Simulation summary

PtTe2 in P-3m1, No. 164 was studied in rev-vdW-DF2, where its V/N equals 25.1 Å^3/atom. Experimentally, it has a volume of 24.43 Å³/atom (diffraction). Within PET-MAD-S 1.6 (machine-learned potential), HfMoN2 in P-3m1 is found to have a V/N of 11.1 Å^3/atom.